First-principles data

Compound  Space group  System  Functional  Remark  Calculated energy band gap [eV]  lab value
bismuth selenobromide  No. 11  strained +3.38% in shear between [010] and [100]  GLLB-SC  -  2.44  unstrained BiSeBr (Pnma): band gap 1.5 eV (experimental value quoted from Springer Materials)
AsCsZn  No. 129  -  DFT-r2SCAN  doubtful: the gap is so narrow that the bands may be crossed or inverted  0.05  -
CoI₃  No. 148  6 GPa  rVV10  doubtful: the gap is so narrow that the bands may be crossed or inverted  0.12  -
CaPd2PAs  I4mm  -  DFT-HSE06  -  0.00  -
BeCd₂Te₃  No. 156  (0001) in-plane biaxial strain of -2.4%  GW (G₀W₀@r²SCAN)  -  1.93  -
Ba₂CaSe₃  No. 164  -  DFT-r2SCAN  -  2.29  -
titanium monoselenide  No. 187  -  HSE12  -  0.00  -
YBaCuFeO5  P4mm  +2% uniaxial strain along [001], other dimensions held  DFT-HSE06  not the ground state; doubtful  0.98  -